DFT results

Task: estimate the GGA-PBEsol result for a bismuth dopant on a niobium site in CrNbN [P4/nmm] (doped with 25% bismuth).
Answer: density of states within about 0.4 eV of the Fermi level 0.523 states/eV per atom

Task: estimate the WC result for Mn3Ge (111) [Pm-3m] (film thickness 6.2 Å).
Answer: density of states within about 0.2 eV of the Fermi level 1.408 states/eV per atom, spin polarisation near the Fermi level -4.33 % and largest spin moment on one atom 2.008 μB

Q: What does GGA-PBEsol give for the (11-20) surface of In2GaSb3 [P3m1] (9.0 Å film)?
A: The surface energy is 0.4 J/m2.

Q: What does GGA-PBE give for neutral antisite germanium on the arsenic sublattice in Ge3As4 [P-43m] (cell size N_atoms = 28)?
A: The mean outward shift of the defect site's first shell of neighbours is -0.044 Å and the largest shift of a host atom is 0.050 Å.

Task: estimate the non-SCC DFTB+LJ (tight binding) result for a freestanding sheet of rhombohedral MoS2 (1-layer).
Answer: hole mass (harmonic mean over directions) 0.820 m_e

Q: What does SevenNet-0 (machine-learned potential) give for TiZrCaBaO6 [F-43m]?
A: The highest zone-centre vibration of the computed cell is 804.7 cm⁻¹.

Q: What does HSE06@PBE give for ZnCdSSe (11-20) [R3m] (film thickness 12.0 Å)?
A: The ionization potential is 6.3 eV.

Task: estimate the GGA-PBE result for CaMgH4 [P21/m].
Answer: formation energy -0.3 eV/atom

In experiments on Zr (α (hcp), P63/mmc), the mean surface energy is 1.9 J/m².
Task: estimate the GGA-PBEsol result for the (0001) surface of omega-Zr [P6/mmm] (8.3 Å film).
Answer: surface energy 2.2 J/m2

Q: What does HSE give for the (11-20) surface of GaAlN2 [R3m] (6.3 Å film)?
A: The computed smallest direct gap is 3.360 eV.

As measured, bulk Sb2SeTe2 (R-3m) has a band gap of 0.34 eV (296 K, optical transmission).
Q: What does GGA-PBEsol give for the (010) surface of Sb2SeTe2 [C2/m] (6.3 Å film)?
A: The computed smallest direct gap is 0.274 eV.

Q: What does GGA-PBE give for GaInPAs [R3m]?
A: The lattice constant a is 4.141 Å and the lattice constant c is 20.28 Å.